First-principles data

formula & space group & system & lab value & functional & result \\
\hline
C15 HfNi$_{2}$ & Fd-3m & - & - & LDA & electronic DOS in a window of about ±0.2 eV centered on the Fermi energy 0.673 states/eV per atom; Voigt–Reuss–Hill shear modulus 96.47 GPa; Young's modulus (Voigt–Reuss–Hill average) 251.8 GPa; elastic constant C$_{11}$ 326.8 GPa; elastic constant C$_{12}$ 159.6 GPa; elastic constant C$_{44}$ 106.1 GPa \\
BaGa$_{2}$H$_{2}$ & P-3m1 & - & - & LAK & electronic DOS in a window of about ±0.2 eV centered on the Fermi energy 0.033 states/eV per atom \\
PtCoO$_{2}$ delafossite & - & - & - & TPSS & electronic DOS in a window of about ±0.2 eV centered on the Fermi energy 0.163 states/eV per atom; ⟨v$_{F}$⟩ 6.455 10⁵ m/s \\
PdTe2 & P-3m1 & at 2 GPa & PdTe2 (P-3m1) at ambient pressure: plasma energy = 4.5 eV (in the basal plane, 10 K, infrared reflectivity); PdTe2 (P-3m1): plasma energy = 4.5 eV (roughly, in the basal plane, at a low temperature, from the optical conductivity's spectral weight, on a single crystal) & PBEsol & electronic DOS in a window of about ±0.2 eV centered on the Fermi energy 0.477 states/eV per atom; ⟨v$_{F}$⟩ 6.927 10⁵ m/s; orientationally averaged unscreened plasma frequency 6.028 eV; basal-plane Drude plasma energy ħω_p 6.186 eV; ħω_p,c 5.699 eV; bulk resistivity × MFP, directional mean 12.14 10⁻¹⁶ Ω m² \\
ZrTi2C3 & P-3m1 & - & - & r2SCAN+rVV10 & electronic DOS in a window of about ±0.2 eV centered on the Fermi energy 0.133 states/eV per atom \\
SiSn & R-3m & - & - & PBE & electronic DOS in a window of about ±0.2 eV centered on the Fermi energy 0.224 states/eV per atom; ⟨v$_{F}$⟩ 4.297 10⁵ m/s \\
LaIn & Pm-3m & at the lattice parameters of YIn & - & WC & electronic DOS in a window of about ±0.2 eV centered on the Fermi energy 0.731 states/eV per atom; ⟨v$_{F}$⟩ 3.085 10⁵ m/s \\
Nb$_{2}$InC MAX phase & - & - & - & PBEsol & electronic DOS in a window of about ±0.2 eV centered on the Fermi energy 0.439 states/eV per atom \\
beta-Sn & - & - & - & r²SCAN & electronic DOS in a window of about ±0.2 eV centered on the Fermi energy 0.447 states/eV per atom; ⟨v$_{F}$⟩ 13.27 10⁵ m/s; orientationally averaged unscreened plasma frequency 9.061 eV; basal-plane Drude plasma energy ħω_p 9.288 eV; ħω_p,c 8.588 eV; bulk resistivity × MFP, directional mean 8.588 10⁻¹⁶ Ω m² \\
NbGa$_{3}$ & I4/mmm & biaxially strained by -0.75% in the (001) plane & - & LDA & electronic DOS in a window of about ±0.2 eV centered on the Fermi energy 0.158 states/eV per atom; ⟨v$_{F}$⟩ 3.725 10⁵ m/s; strain-induced change in total energy 2.015 meV per atom; half-trace of the in-plane stress tensor (compression negative) -2.868 GPa \\
L10 TiGa & P4/mmm & - & - & PBEsol & electronic DOS in a window of about ±0.2 eV centered on the Fermi energy 0.696 states/eV per atom; ⟨v$_{F}$⟩ 4.239 10⁵ m/s; Voigt–Reuss–Hill shear modulus 76.16 GPa; Young's modulus (Voigt–Reuss–Hill average) 191.0 GPa; elastic constant C$_{11}$ 214.1 GPa; elastic constant C$_{12}$ 72.77 GPa \\
Hf$_{2}$NbCN$_{2}$ & P-3m1 & - & - & RPBE & electronic DOS in a window of about ±0.2 eV centered on the Fermi energy 0.306 states/eV per atom \\
HfZrTiN3 & I4mm & - & - & r2SCAN+SOC & electronic DOS in a window of about ±0.2 eV centered on the Fermi energy 0.334 states/eV per atom \\
L12 ScGa$_{3}$ & Pm-3m & at the lattice parameters of ScAl$_{3}$ & - & LDA (VWN) & electronic DOS in a window of about ±0.2 eV centered on the Fermi energy 0.433 states/eV per atom \\
fcc Cu & - & - & plasma energy = 9.3 eV (bulk, Drude parameter) & PBEsol & electronic DOS in a window of about ±0.2 eV centered on the Fermi energy 0.299 states/eV per atom; ⟨v$_{F}$⟩ 10.87 10⁵ m/s; orientationally averaged unscreened plasma frequency 9.083 eV; bulk resistivity × MFP, directional mean 6.515 10⁻¹⁶ Ω m² \\
TaMoN & P4/nmm & - & - & PBEsol & electronic DOS in a window of about ±0.2 eV centered on the Fermi energy 0.252 states/eV per atom; Voigt–Reuss–Hill shear modulus 183.5 GPa; Young's modulus (Voigt–Reuss–Hill average) 464.1 GPa; elastic constant C$_{11}$ 598.4 GPa; elastic constant C$_{12}$ 228.5 GPa; elastic constant C$_{13}$ 187.3 GPa \\